1. CoCsS₆Sn₂ (P3̄1m, trigonal): DFT (PBE) magnetization M 0.00 Bohr magnetons per atom
2. ClLaN₂Zr (P3m1, trigonal): r2SCANh theoretical electronic band gap 2.62 eV
3. CsIO₃ (R3m, rhombohedral): r2SCAN0 volume 20.3 A^3/atom; vs expt.: volume 20.37 Å³/atom (296 K, diffraction)
4. LiMnO₆Tc₂ (R3, rhombohedral): r2SCAN+U formation energy per atom -1.87 eV atom⁻¹
5. MnO₂Sr (Cmcm, orthorhombic): r2SCAN meta-GGA volume 13.9 A^3/atom
6. Cs₂In₃Li₃O₇ (P31m, trigonal): r2SCAN meta-GGA magnetization M 0.00 Bohr magnetons per atom
7. LaEuScZrO6 (Pc): r2SCAN meta-GGA volume 13.5 A^3/atom
8. La2Fe2N5 (P4/mmm): r2SCAN meta-GGA magnetization M 0.00 Bohr magnetons per atom
9. monoclinic BiCrO₃: r2SCAN meta-GGA volume 11.9 A^3/atom; vs expt.: volume 11.79 Å³/atom (130 K, diffraction)
10. BeGaNb₃ (Pmc2₁, orthorhombic): r2SCAN meta-GGA theoretical electronic band gap 0.00 eV
11. AlCsF₆V (Imma, orthorhombic): DFT (PBE) crystallographic density Dx 3.88 g/cm^3, formation energy ΔEcp relative to the most competing phases 6 meV/atom, cohesive energy 4.91 eV atom⁻¹
12. PbS (Pm3̄m, cubic): r2SCAN meta-GGA magnetization M 0.00 Bohr magnetons per atom
13. AgKSe (P4/nmm, tetragonal): r2SCAN meta-GGA volume 26.1 A^3/atom; vs expt.: volume 25.84 Å³/atom (diffraction)
14. HfMoSn₄ (I4/mcm, tetragonal): r2SCAN meta-GGA volume 22.7 A^3/atom
15. O₃SnTi (R3̄, rhombohedral): r2SCAN+U formation energy per atom -2.56 eV atom⁻¹
16. Sr5La2Mn2O10 (Pm): r2SCAN+U maximum atomic magnetic moment μ_max 4.00 μB, saturation magnetization 0.00 T, energy change from FM to the most stable non-FM ordering -78 meV per magnetic atom
17. LiN₂Ta (Fd3̄m, cubic): r2SCAN meta-GGA magnetization M 0.00 Bohr magnetons per atom
18. Cl₃ITh (I2₁3, cubic): DFT (PBE) theoretical Eg^dir 2.49 eV
19. AsMnNi (Pnma, orthorhombic): DFT (PBE) volume 13.3 A^3/atom
20. Ba₂CoO₆Sb (C2/c, monoclinic): DFT (PBEsol) formation energy per atom -1.98 eV atom⁻¹
21. BaSe₃Ti (P6₃mc, hexagonal): HSE06 hybrid DFT theoretical Eg^dir 0.09 eV; vs expt.: BaSe3Ti (P31c): band gap 0.2 eV (lowest absorption edge in polarised infrared transmission)
22. Ir₄Mn₃ (I4/mmm, tetragonal): r2SCAN meta-GGA theoretical electronic band gap 0.00 eV
23. FeLi₃O₈P₂ (C2/m, monoclinic): r2SCAN+U maximum atomic magnetic moment μ_max 4.05 μB, saturation magnetization 0.00 T, energy change from FM to the most stable non-FM ordering -10 meV per magnetic atom
24. AgCs₂MnS₄ (I4̄, tetragonal): DFT (PBE) formation energy per atom -0.71 eV atom⁻¹
25. Cl₅Tl₃Zn (Fm3̄m, cubic): r2SCAN+rVV10 K0 18 GPa
26. CrVS3 (P6322): r2SCAN meta-GGA crystallographic density Dx 3.91 g/cm^3, formation energy ΔEcp relative to the most competing phases 62 meV/atom, cohesive energy 4.48 eV atom⁻¹, density of states at the Fermi level 0.25 per eV per atom
27. Au₃BrSe (R3m, rhombohedral): r2SCAN+D4 magnetization M 0.00 Bohr magnetons per atom
28. CdHg₂Te₃ (R3m, rhombohedral): r2SCAN+rVV10 magnetization M 0.00 Bohr magnetons per atom
29. CaLu₂O₄ (Fd3̄m, cubic): r2SCAN meta-GGA formation energy per atom -3.64 eV atom⁻¹
30. YTi3Fe6Co2 (P3m1): r2SCAN meta-GGA maximum atomic magnetic moment μ_max 2.63 μB, saturation magnetization 0.91 T, absolute DOS spin polarization at EF 29 %
31. H₂NaP (Fddd, orthorhombic): r2SCAN meta-GGA formation energy per atom -0.25 eV atom⁻¹
32. C2 hydrogen hydrate (H₂·H₂O) (P4₁2₁2, tetragonal): G0W0 from r2SCAN offset of the lowest direct bandgap above the fundamental bandgap in one-shot GW before excitonic corrections 0.20 eV